[MACE-MPA-0 (machine-learned potential)] rhombohedral CdK4Cl6 (space group R-3c, No. 167): average volume per atom = 30.4 Å³/atom; vs experimental value: volume 28.19 Å³/atom (diffraction)
[PBEsol] cubic SnPdPtMn (space group F-43m, No. 216), under 4 GPa: average volume per atom = 15.6 Å³/atom
[r²SCAN] A15 PtV3, under 1.5 GPa: average volume per atom = 13.6 Å³/atom; vs experimental value: PtV3 (Pm-3n) at ambient pressure: volume 13.89 Å³/atom (diffraction)
[rVV10] triclinic C9H8BrNS (space group P-1, No. 2), under 0.5 GPa (remark: doubtful: the cells may differ in a second way, such as a distortion that only some of them made, so their differences needn't come from the stated change): average volume per atom = 10.3 Å³/atom